DFT results

CaF2-type CoSi₂, -1.5% biaxial strain in the (111) plane / SevenNet-l3i5 (machine-learned potential) / atomic volume: 12.7 Å^3/atom; vs experiment: unstrained CoSi2 (Fm-3m): volume 12.87 Å³/atom (diffraction)
ordered Hf₀.₂₅Ti₀.₇₅Si [#6], +1.5% biaxial strain in the (001) plane / PET-MAD-S 1.6 (machine-learned potential) / atomic volume: 15.7 Å^3/atom
titanium aluminum antimonide Ti₆AlSb [#187], at 7.5 GPa / PBEsol / atomic volume: 15.8 Å^3/atom
PbBiFeTiO6 [Imm2], +1% biaxial strain in the (001) plane / PET-OMat-S (machine-learned potential) / atomic volume: 14.0 Å^3/atom